Calculated properties

Experimentally, SrMnO3 (P63/mmc) has a volume of 11.64 Å³/atom (diffraction). Within DFT-PBEsol, low-temperature 4H-strontium manganite (remark: not the ground state) is found to have a volume per atom of 11.6 A^3/atom.
zinc-blende gallium antimonide (F$\bar{4}$3m, no. 216) was studied in PET-OMat-S (machine-learned potential), where its volume per atom equals 30.0 A^3/atom.
Within DFT-PBE, WRuN$_2$ (P6$_3$/mmc, no. 194) is found to have a volume per atom of 10.2 A^3/atom.
MgLa$_2$S$_4$ (Fd$\bar{3}$m, no. 227) (under 1.5 GPa) was studied in PET-OMat-S (machine-learned potential), where its volume per atom equals 27.6 A^3/atom.
Within DFT-PBE, LiBeBi (P4/nmm, no. 129) is found to have a volume per atom of 19.2 A^3/atom.
When unstrained PbTiO3 (P4mm) is measured, the volume is 12.67 Å³/atom (158 K, diffraction). tetragonal lead titanate ([110] axis strained uniaxially by +1.6%) was studied in DFT-PBEsol, where its volume per atom equals 12.5 A^3/atom.
BiSb$_3$Te$_6$ (R3m, no. 160) (ε$_{biax}$ = +1.5% in the (0001) plane) was studied in PBE+D3(BJ), where its volume per atom equals 32.4 A^3/atom.
Within PET-MAD-S 1.6 (machine-learned potential), NaBiSe$_2$ (R$\bar{3}$m, no. 166) is found to have a volume per atom of 27.1 A^3/atom.
TiTaC$_2$ (Fd$\bar{3}$m, no. 227) was studied in PET-OMat-S (machine-learned potential), where its volume per atom equals 10.7 A^3/atom.
CuCrMnO$_4$ (Imma, no. 74) was studied in PBE+U, where its volume per atom equals 11.1 A^3/atom.
Within DFT-r2SCAN, YSc$_2$AlN$_4$ (Cmme, no. 67) is found to have a volume per atom of 11.7 A^3/atom.
Within DFT-r2SCAN, Cr3MnGaIn (P4mm) is found to have a volume per atom of 13.1 A^3/atom.
Within PET-OMAD-S (machine-learned potential), GeSi2N4 (Pm) (-1.2% biaxial strain in the (100) plane) is found to have a volume per atom of 10.9 A^3/atom.
When unstrained IrO2 (P42/mnm) is measured, the volume is 10.68 Å³/atom (diffraction). IrO2 (P42/mnm) (+1.5% biaxial strain in the (001) plane) was studied in vdW-DF-C09, where its volume per atom equals 10.8 A^3/atom.
BaSnO$_2$S (P4/mmm, no. 123) was studied in DFT-PBEsol, where its volume per atom equals 17.8 A^3/atom.
Within MACE-MPA-0 (machine-learned potential), CrFeCo$_2$N$_4$ (Cm, no. 8) (ε$_{biax}$ = -1% in the (001) plane) is found to have a volume per atom of 9.4 A^3/atom.
Pt4Bi7Sb (R3) was studied in MACE-MPA-0 (machine-learned potential), where its volume per atom equals 26.2 A^3/atom.
Within SevenNet-l3i5 (machine-learned potential), Pd$_3$NiSi$_8$ (Cmmm, no. 65) is found to have a volume per atom of 15.5 A^3/atom.
Within PET-OMat-S (machine-learned potential), hafnium carbide (HfC) (P6$_3$mc, no. 186) is found to have a volume per atom of 15.9 A^3/atom.
Within PET-OMAD-S (machine-learned potential), BaSrCaMgSi$_2$O$_8$ (P3m1, no. 156) ([0001] axis strained uniaxially by +3%) is found to have a volume per atom of 12.9 A^3/atom.
SiGa (Fm-3m) was studied in PET-OMAD-S (machine-learned potential), where its volume per atom equals 17.3 A^3/atom.
Within MACE-MPA-0 (machine-learned potential), ZrSi$_3$O$_8$ (P3, no. 143) (under 1.5 GPa) is found to have a volume per atom of 17.7 A^3/atom.
In the lab, SnSe2 (P-3m1) shows a volume of 25.64 Å³/atom (diffraction). Within r2SCAN+D3(BJ), 4H-tin diselenide (P6$_3$mc, no. 186) is found to have a volume per atom of 26.2 A^3/atom.
When HfGeO4 (I41/a) is measured, the volume is 10.34 Å³/atom (diffraction). hafnium germanate (HfGeO$_4$) (P2$_1$2$_1$2, no. 18) was studied in MACE-MPA-0+D3(BJ) (machine-learned potential), where its volume per atom equals 10.7 A^3/atom.
Within DFT-PBEsol, MgZnPI (P3m1) (at 2 GPa) is found to have a volume per atom of 26.2 A^3/atom.
PtAu$_2$NiSi$_4$ (Pm, no. 6) was studied in DFT-PBE, where its volume per atom equals 16.5 A^3/atom.
Within DFT-PBE, Li$_6$Hf$_2$O$_7$ (C2/c, no. 15) ([100] axis strained uniaxially by -2.4%) is found to have a volume per atom of 10.3 A^3/atom.
Within PW91, ordered Si$_{0.5}$Sn$_{0.5}$ (P3m1, no. 156) is found to have a volume per atom of 28.3 A^3/atom.
LaIr$_3$Si$_2$ (P6/mmm, no. 191) (ε$_{biax}$ = -3% in the (0001) plane) was studied in DFT-PBE, where its volume per atom equals 16.4 A^3/atom.
CoNiGe$_4$ (R$\bar{3}$m, no. 166) ([0001] axis strained uniaxially by +1%) was studied in DFT (LDA), where its volume per atom equals 14.4 A^3/atom.
Within GFN1-xTB (tight binding), B2NAs (P3m1) is found to have a volume per atom of 9.8 A^3/atom.
CrWMoO$_9$ (P2/m, no. 10) was studied in PET-OMat-S (machine-learned potential), where its volume per atom equals 14.9 A^3/atom.